HSE12s gives InAlPSb in P21/m (-2% biaxial strain in the (001) plane) a mean atomic volume of 22.1 Å³/atom. SevenNet-l3i5 (machine-learned potential) gives Ir2PtAl3 in P4/mmm a mean atomic volume of 14.2 Å³/atom. When KAuCl4 (P21/c) is measured, the volume is 27.61 Å³/atom (diffraction). r²SCAN gives KAuCl4 in P2_1/c a mean atomic volume of 28.3 Å³/atom. GGA-PBEsol predicts that Pd8SbP2 in C2/m has a mean atomic volume of 15.0 Å³/atom. GGA-PBEsol gives RbNa2Au3BiAs in R3m a mean atomic volume of 25.8 Å³/atom. rev-vdW-DF2 gives CaSbSe2F in P4/nmm a mean atomic volume of 22.6 Å³/atom. HSEsol gives Mg2Ir4InGe3 in P-4m2 a mean atomic volume of 17.2 Å³/atom. r²SCAN predicts that BaHfPb2O6 in F-43m has a mean atomic volume of 14.8 Å³/atom. MS2 predicts that ZrSiC2 in Pmm2 has a mean atomic volume of 12.4 Å³/atom. r²SCAN+D3(BJ) predicts that GeClF3 in Cmc21 (at 3 GPa) has a mean atomic volume of 15.5 Å³/atom. GGA-PBEsol predicts that Pb3ZrTiSnO9 in Cm (-1.5% equibiaxial strain in (010)) has a mean atomic volume of 13.3 Å³/atom. LDA predicts that SrAl2As2 in R-3m has a mean atomic volume of 23.9 Å³/atom. MACE-MPA-0 (machine-learned potential) gives BaSr5ZrO8 in Immm a mean atomic volume of 18.5 Å³/atom. r²SCAN+D3(BJ) gives HfSn2S6 in P-31m a mean atomic volume of 23.0 Å³/atom. r²SCAN gives Ba2IrPtIn4 in Amm2 a mean atomic volume of 26.7 Å³/atom. rev-vdW-DF2 gives Ti2ReSSe5 in Cm a mean atomic volume of 20.3 Å³/atom. GGA-PBEsol gives NaBa3Ta2O9 in P-3m1 a mean atomic volume of 14.4 Å³/atom. In experiments on unstrained MgTe (P63mc), the volume is 33.00 Å³/atom (diffraction). r²SCAN gives wurtzite MgTe (uniaxially strained by -1.5% along [11-20]) a mean atomic volume of 33.5 Å³/atom. PET-OMat-S (machine-learned potential) gives CuInSnSe4 in Imma a mean atomic volume of 25.0 Å³/atom. r²SCAN predicts that MgMn4Se2Te3 in I-4m2 (ferromagnetic (110) planes stacked antiferromagnetically) has a mean atomic volume of 29.1 Å³/atom. GGA-PBEsol predicts that Li2Ga2SiS6 in Cc has a mean atomic volume of 20.2 Å³/atom. HSE gives Au2NiSn in P4/mmm a mean atomic volume of 16.7 Å³/atom. PET-OMat-S (machine-learned potential) predicts that Ta3Cr3Ge2 in R32 has a mean atomic volume of 14.7 Å³/atom. EAM (force field) predicts that Ti3MoAl2 in P-3m1 has a mean atomic volume of 17.7 Å³/atom. GAM predicts that SrNiMnGe2 in I-4m2 (-1.5% biaxial strain in the (110) plane) (remark: doubtful) has a mean atomic volume of 19.2 Å³/atom. r²SCAN gives Co6Al in R-3 a mean atomic volume of 11.3 Å³/atom. r²SCAN predicts that MgHgZn2TeSe3 in Cm (Cm-ordered, unlike-pair fraction 67%) has a mean atomic volume of 26.6 Å³/atom. Stillinger-Weber (force field) predicts that Cd2Zn4S2TeSe3 in Cm (uniaxially strained by +1% along [001]) has a mean atomic volume of 24.6 Å³/atom. GGA-PBEsol predicts that MnNi6Zn in P4/mmm has a mean atomic volume of 10.8 Å³/atom. vdW-DF-cx predicts that V4C3 in R-3m has a mean atomic volume of 9.6 Å³/atom. PET-MAD-S 1.6 (machine-learned potential) gives Fr2NiH4 in I4/mmm (at 1.5 GPa) a mean atomic volume of 23.1 Å³/atom. WC predicts that CsCu2P in I4_1/amd (at 0.5 GPa) has a mean atomic volume of 28.6 Å³/atom.